First-principles data

Task: estimate the N12 result for Li₃MgW₂Pd₁₈ (I4mm) (remark: doubtful: it includes the strain energy of another functional's geometry).
Answer: formation enthalpy -0.20 eV/atom

Q: What does LC-ωPBE give for RbTe (P-62m) (at 1 GPa)?
A: The computed band gap is 5.98 eV.

Q: What does r²SCAN give for Hf3Fe4Sn (R-3m)?
A: The ρ_calc is 12.17 g cm⁻³, the average nearest-neighbor distance ⟨dNN⟩ is 2.665 Å, the lattice parameter a is 4.379 Å, the lattice parameter c is 21.63 Å and the ⟨dNN⟩ (Sn site, 8-fold coordination) is 2.709 Å.

Q: What does optB88-vdW give for AuAsTe (C2/c) (remark: doubtful)?
A: The CBM effective mass is 0.29 mₑ.

Task: estimate the LDA result for a 2D slab of ordered W₀.₅Mo₀.₅O₃.
Answer: computed band gap 1.23 eV

Q: What does rigid-ion Morse (force field) give for ordered Ba₀.₅Sr₀.₅O (P4/mmm)?
A: The c44 is 21.49 GPa, the Voigt-Reuss-Hill Poisson ratio ν_VRH is 0.275, the speed of sound (longitudinal, polycrystalline) is 4.399 km/s, the polycrystalline transverse sound velocity is 2.451 km/s and the θD^el is 304.3 K.

Q: What does r²SCAN give for GaAl₂S₃ (C2/m) (remark: doubtful: it includes the strain energy of another functional's geometry)?
A: The formation enthalpy is -0.94 eV/atom.

Q: What does GGA-PBEsol give for cubic ScPb₂TaO₆ (Fm-3m)?
A: The average volume per atom is 13.3 Å3/atom.

Q: What does r²SCAN give for Sr₂GeO₂S₂ (C2/m)?
A: The ⟨dNN⟩ (Ge site, 2-fold coordination) is 1.775 Å.

Task: estimate the PET-OMat-S (machine-learned potential) result for Ni₅GeSi (P4/mmm).
Answer: frequency of the lowest Γ-point optical mode (negative values denote imaginary frequencies) 134.8 cm-1

Q: What does LDA give for V3Au (Pm-3m)?
A: The computed band gap is 0.00 eV.
Experimentally, V3Au (A15, Pm-3n) has a band gap of 0 eV (a metal, no gap).

Task: estimate the rev-vdW-DF2 result for Ga₃B₅N₆As₂ (Pmm2).
Answer: average volume per atom 13.6 Å3/atom

Q: What does GGA-PBEsol give for Hf2MoSiC4 (P3m1)?
A: The formation enthalpy is 0.06 eV/atom.

Q: What does mBEEF give for C₆H₂₈N₆S₆Pb₂ (P-1) (remark: doubtful)?
A: The directionally averaged hole effective mass (harmonic mean) is 2.461 mₑ.

Task: estimate the GGA-PBEsol result for Mg₆S₅Se (C2/m).
Answer: formation enthalpy -1.45 eV/atom

Q: What does MACE-MPA-0+D3(BJ) (machine-learned potential) give for Sr₃HfSnO₇ (I4mm)?
A: The G_VRH is 77.99 GPa, the E_VRH is 196.8 GPa, the c11 is 272.7 GPa, the c12 is 56.17 GPa, the c13 is 79.18 GPa and the c33 is 263.7 GPa.

Task: estimate the GGA-PBEsol result for WGe2 (P6222).
Answer: formation enthalpy 0.06 eV/atom

Q: What does evGW0@r2SCAN give for HgCl₂ (Pnma)?
A: The computed band gap is 5.81 eV.
In the lab, it shows an optical gap of 4.45 eV (300 K, optical absorption edge).

Task: estimate the rVV10 result for TiSnS2Se2 (C2/m).
Answer: average volume per atom 23.4 Å3/atom

Task: estimate the HSE result for Fe₄Pt₃Ni (Pmmm).
Answer: computed band gap 0.00 eV

Q: What does r²SCAN give for Ag₇Al₂ (P-3m1)?
A: The lattice parameter a is 4.574 Å, the lattice parameter c is 8.338 Å, the ρ_calc is 8.895 g cm⁻³ and the average nearest-neighbor distance ⟨dNN⟩ is 2.739 Å.

Q: What does SevenNet-0 (machine-learned potential) give for BaBiSe₂F (P4/nmm)?
A: The average volume per atom is 27.9 Å3/atom.

Task: estimate the GW (G0W0 from PBEsol) result for C₂H₅N₃O₃ (Cc).
Answer: computed direct gap Eg,dir 6.231 eV

Q: What does r2SCAN+D3(BJ) give for C₆H₁₂N₂Te₄ (P-1)?
A: The average volume per atom is 13.2 Å3/atom.